Simulation summary

Crystal & Symmetry & Case & Method & Remark & Result & experimental value \\
\hline
wurtzite SiGe & P63mc & -2.4% biaxial strain in the (0001) plane, other dimensions held & GFN1-xTB (tight binding) & - & E$_{strain}$ 16.82 meV per atom; direction-averaged in-plane stress σ$_{ip}$ (positive for tension) -5.147 GPa & - \\
brookite TiO$_{2}$ & - & - & PBEsol & - & volume per atom 10.7 Å³/atom & volume = 10.72 Å³/atom (diffraction) \\
NaGeNO & No. 29 & +3% shear strain between [001] and [010] & PBEsol & doubtful & shortest bond length from Ge to its first coordination sphere 1.750 Å & - \\
TiW$_{2}$NbSi$_{4}$ & No. 25 & +2.4% uniaxial strain along [100], other dimensions held & revTPSS & - & near-Fermi-level density of states (DOS, window half-width ≈ 0.2 eV) 0.495 states/eV per atom & - \\
ordered Ba$_{0.5}$Sr$_{0.5}$TaO$_{3}$ & No. 225 & - & PW91 & - & computed VBM–CBM gap 0.00 eV & - \\
orthorhombic ZnSiN$_{2}$ & - & -0.75% uniaxial strain along [100] & PBEsol & - & electron effective mass m* 0.33 m₀ & - \\
NdAgNi$_{6}$O$_{8}$ & No. 148 & - & PBE+U & - & volume per atom 11.8 Å³/atom & - \\
Sb$_{2}$Te$_{3}$ & No. 15 & - & PBE+D3(BJ) & - & computed VBM–CBM gap 0.00 eV & Sb2Te3 (R-3m): band gap = 0.3 eV (300 K) \\
PbSi$_{5}$C$_{4}$Ge$_{2}$ & No. 146 & - & MACE-MPA-0 (machine-learned potential) & - & formation energy from the elements 0.32 eV/atom & - \\
ordered InTe$_{0.5}$Se$_{0.5}$ & No. 123 & - & LDA & - & lowest optical-branch frequency at the BZ center (negative for an imaginary mode) -40.87 1/cm & - \\
InCuO & No. 95 & - & PBEsol & - & formation energy from the elements -0.45 eV/atom & - \\
Rb$_{2}$MgFe$_{3}$F$_{12}$ & No. 12 & - & PBE+U & - & largest atomic spin magnetic moment 4.420 μ_B & - \\
Mo & Im-3m & - & PBE & - & cell parameter a 3.162 Å; crystal density 10.08 g cm⁻³; average nearest-neighbour interatomic distance 2.739 Å & a = 3.15 Å (bcc, 298 K), density = 10.2 g/cm³ (bcc, 298 K) \\
TiSiO4 & Pnc2 & -2% biaxial strain in the (001) plane & r²SCAN & - & electron effective mass m* 2.12 m₀ & - \\
Pb5S2SeTe2 & R3m & - & rev-vdW-DF2 & - & computed direct band gap 1.217 eV & - \\
marcasite FeS$_{2}$ & No. 58 & - & r²SCAN & - & crystal density 4.927 g cm⁻³; average nearest-neighbour interatomic distance 2.220 Å; cell parameter a 4.431 Å; lattice constant b 5.401 Å; cell parameter along the c axis 3.379 Å; ⟨d$_{NN}$⟩ (S site, 4-fold coordination) 2.234 Å & density = 4.8813 g/cm³ (marcasite, 300 K), a = 4.445, b = 5.425, c = 3.386 Å (diffraction, on the paper's own axes) \\
Ti$_{3}$MoAl$_{8}$ & No. 44 & +3% biaxial strain in the (001) plane & r²SCAN & - & near-Fermi-level density of states (DOS, window half-width ≈ 0.4 eV) 0.549 states/eV per atom; E$_{strain}$ 18.20 meV per atom; direction-averaged in-plane stress σ$_{ip}$ (positive for tension) 5.838 GPa & - \\
ordered In$_{0.5}$Sc$_{0.5}$N & No. 156 & +2% biaxial strain in the (0001) plane, other dimensions held & PBEsol & doubtful & directionally averaged hole effective mass (harmonic mean) 1.408 m₀ & - \\
ordered W$_{0.25}$Mo$_{0.75}$S$_{1.75}$Se$_{0.25}$ & No. 156 & - & r2SCAN+rVV10 & - & directionally averaged hole effective mass (harmonic mean) 1.019 m₀ & - \\
SnSi$_{5}$C$_{6}$ & No. 156 & at 6 GPa & PBEsol & - & volume per atom 10.9 Å³/atom & - \\
Zn2SeTe & P3m1 & - & PW91 & - & directionally averaged hole effective mass (harmonic mean) 0.218 m₀ & - \\
rocksalt AgBr & - & started as P21/m & r²SCAN & - & Hill-averaged Poisson ratio 0.397; polycrystalline longitudinal sound velocity 3.023 km s⁻¹; transverse elastic wave velocity in the polycrystal 1.252 km s⁻¹; Debye temperature derived from elastic moduli 145.8 K & Poisson's ratio = 0.397 (NaCl type, polycrystal, Voigt average from single-crystal elastic constants), longitudinal speed of sound = 2.9 km/s, Debye temperature = 144 K \\
ordered Cd$_{0.5}$Zn$_{0.5}$Te & No. 115 & - & PBEsol & - & lowest optical-branch frequency at the BZ center (negative for an imaginary mode) 42.00 1/cm & - \\
WMoS4 & - & sheet, -1% uniaxial strain along a shortest lattice vector & HSE06@PBE & - & computed VBM–CBM gap 2.42 eV & - \\